First-principles data

CrNiAs (space group P6̄2m) | r2SCAN meta-GGA | highest magnetic moment on any atom: 3.19 μ_B | volume magnetization μ0M: 0.91 T | modulus of the electron spin polarization P(EF): 17 % | energy of the lowest non-ferromagnetic order relative to the ferromagnetic state: 79 meV per magnetic atom; vs observed: ordered moment 1.25 μB (powder, for Cr, neutron diffraction), net moment 0.37 μB/atom (at 4.2 K, from magnetisation, by an Arrott plot, on a polycrystal)
chalcopyrite copper indium telluride | strained cells' stresses (r²SCAN+rVV10) | longitudinal modulus used as AMSET input: 81 GPa
BaY₂MgO₅ (space group Immm) | HSE06 hybrid DFT | computed band-gap energy: 4.49 eV
Ba3Ga3N5 (space group C2/c), temperature: 300 | Boltzmann equation in PBEsol | mean relative phonon linewidth at 300 K (BTE, PBEsol): 2.49 % | interband tunnelling share of κ_lat at 300 K (Boltzmann equation, PBEsol functional): 28.84 %
CuV2O6 (space group P-1) | Boltzmann equation in the hybrid HSE06 | proportion of lattice thermal conductivity due to interband phonon tunnelling at 300 K (Boltzmann transport, HSE06): 10.24 % | HSE06 average phonon linewidth-to-frequency ratio at 300 K: 3.2 %
SrZnPF (space group P4/nmm) | r2SCAN meta-GGA | computed band-gap energy: 1.18 eV
Sc₄Se₃S (space group Cmmm) | r²SCAN, at 300 K with vibrations | r2SCAN volume at 300 K including vibrational effects: 19.98 Å3/atom
Fe3Ga2(PO4)4 (space group P-1), temperature: 300 | r²SCAN+U | 4-phonon to total scattering rate ratio τ_4ph⁻¹/τ_tot⁻¹ for heat-carrying modes (phonon BTE, r2SCAN+U, 300 K): 17.0 % | MFP above which phonons contribute half of κL at 300 K from the Boltzmann transport equation with r²SCAN+U: 28.5 nm
Nb₅Ga₃ (space group I4/mcm) | r2SCAN meta-GGA | mean atomic volume: 16.8 Å3/atom; vs observed: volume 16.78 Å³/atom (diffraction)
BaPdIn3 (space group Cmcm) | r²SCAN+rVV10 | net magnetic moment μ: 0.00 Bohr magnetons per atom
HfV₂O₆ (space group Pbcn), temperature: 300 | Boltzmann equation in the hybrid HSE06 (remark: without scattering by spins) | κl,avg (HSE06, T = 300 K): 3.14 W/m·K | lattice thermal conductivity along the least conductive direction at 300 K (BTE, HSE06): 2.85 W/m·K | HSE06 Boltzmann-transport lattice thermal conductivity anisotropy (highest/lowest direction) at 300 K: 1.26
Pt2AgCd4 (space group R-3m) | r2SCAN meta-GGA | heat of formation: -0.29 eV/atom
zirconium monoboride (space group R3̄m) | phonons alone in r²SCAN, at 300 K | electron MFP at 300 K (r²SCAN, incl. SOC correction if any): 11.0 nm | r2SCAN electron-phonon resistivity at 300 K, SOC-corrected where applicable: 17.27 μΩ cm
Cd2ScSbO6 (space group P21/c), temperature: 300 | r2SCAN meta-GGA | phonon thermal conductivity κph in the direction where it is highest, from the Boltzmann equation with r2SCAN at 300 K: 4.38 W/m·K | isotropic average of the lattice thermal conductivity tensor at 300 K without isotopic disorder (phonon Boltzmann equation, r2SCAN meta-GGA): 3.97 W/m·K | τ_4ph⁻¹/τ_tot⁻¹ for heat-carrying modes (r2SCAN-BTE, T = 300 K): 14.9 % | phonon mean free path at 50% cumulative lattice thermal conductivity at 300 K (BTE, r2SCAN): 51.3 nm | lattice thermal conductivity along the a axis at 300 K from the Boltzmann transport equation with r2SCAN: 3.76 W/m·K | lattice thermal conductivity along the b axis at 300 K (BTE, r2SCAN): 3.75 W/m·K
BaMg4Ag (space group Pmma), (211) surface | r2SCAN meta-GGA | workfunction: 3.18 eV
Ca₂Cu₃AlGe₄ (space group C222) | r2SCAN meta-GGA | net magnetic moment μ: 0.00 Bohr magnetons per atom
CaAl₂P₂ (space group P6₃/mmc) | r²SCAN+rVV10 | net magnetic moment μ: 0.00 Bohr magnetons per atom
fluorite-type cobalt disilicide (space group Fm3̄m), gap: HSE06, wavelength: 193, period: 100, width: 30, height: 150 | Meep, on PBEsol | WGP ER (λ = 193 nm): 25.4 dB | TM transmittance of the wire-grid polarizer at 193 nm: 43 %
triiron silicide (space group P4/mmm) | r2SCAN meta-GGA | net magnetic moment μ: 1.78 Bohr magnetons per atom; vs observed: Fe3Si (Fm-3m): saturation moment per atom 1.2 μB (saturation magnetization)
Mg3Nb2O8 (space group C2/m) | r2SCAN meta-GGA | lattice thermal conductivity along the a axis at 300 K from the Boltzmann transport equation with r2SCAN: 11.31 W/m·K | lattice thermal conductivity along the b axis at 300 K (BTE, r2SCAN): 10.85 W/m·K | r2SCAN BTE lattice thermal conductivity along c at 300 K: 10.52 W/m·K | phonon mean free path at 50% cumulative lattice thermal conductivity at 300 K (BTE, r2SCAN): 54.4 nm | isotropic average of the lattice thermal conductivity tensor at 300 K without isotopic disorder (phonon Boltzmann equation, r2SCAN meta-GGA): 10.73 W/m·K | τ_4ph⁻¹/τ_tot⁻¹ for heat-carrying modes (r2SCAN-BTE, T = 300 K): 2.9 %
Ba₄Nd₄Zn₃PtO₁₅ (space group P6₃mc) | r²SCAN+rVV10 | mean atomic volume: 14.8 Å3/atom; vs observed: volume 15.08 Å³/atom (diffraction)
ZnBe₂Te₃ (space group Cc) | HSE06 hybrid DFT | birefringence at 248 nm from the HSE06 band structure: 0.085 | HSE06 refractive index at 248 nm: 3.98
calcium ferrite (space group Cmcm) | HSE06 hybrid DFT | computed smallest valence-to-conduction band separation at the same k-point: 3.31 eV; vs observed: CaFe2O4 (orthorhombic, Pnma): band gap 1.9 eV
WMo₂O₈ (space group P3̄m1) | r²SCANh | computed band-gap energy: 0.00 eV
Y4ZnS3 (space group R-3m) | r2SCAN meta-GGA | computed band-gap energy: 0.00 eV
platinum digermanide (space group Pnnm) | r2SCAN meta-GGA | density ρ: 10.64 g/cm3 | energy relative to competing phases: 16 meV per atom | cohesive energy: 4.80 eV/atom | density of states at the Fermi level: 0.34 per eV per atom
chalcopyrite ZnSiAs2 (space group I-42d), temperature: 300, grain: 20, mass of: Si, mass: 65.4 | Boltzmann equation in r²SCAN, with Si's mass set to 65.4 | coherence fraction κC/(κP + κC) at 300 K from r2SCAN BTE calculations with one element's mass modified: 0.87 % | r2SCAN BTE 4ph share of heat-carrying phonon scattering at T = 300 K with mass substitution on one element: 7.7 % | mean free path above which phonons carry half of the heat at 300 K (Boltzmann transport equation, r²SCAN, altered mass for one element): 247.9 nm | κph,a (300 K, r2SCAN BTE, modified mass for one atomic species): 21.93 W/m·K | b-axis lattice thermal conductivity at 300 K (BTE, r2SCAN) with the atomic mass of one element changed: 21.93 W/m·K | c-axis lattice thermal conductivity at 300 K from the Boltzmann transport equation in r2SCAN with the atomic mass of one element altered: 21.81 W/m·K
SmMn6Sn4Ge2 (space group P6/mmm) | r2SCAN meta-GGA | heat of formation: -0.25 eV/atom
BaSiP₂ (space group I4̄2d) | r2SCAN meta-GGA | modulus of elasticity in shear: 32 GPa | elastic modulus (E): 80 GPa
CuNiF₆ (space group R3̄) | r2SCAN meta-GGA (remark: the magnetic order is undecided) | highest magnetic moment on any atom: 1.04 μ_B | volume magnetization μ0M: 0.13 T | energy of the lowest non-ferromagnetic order relative to the ferromagnetic state: -131 meV per magnetic atom
TcAlSi (space group I4mm) | r²SCAN+rVV10 | bulk elastic modulus: 209 GPa
NaCl-type lanthanum monoxide | r2SCAN meta-GGA | net magnetic moment μ: 0.00 Bohr magnetons per atom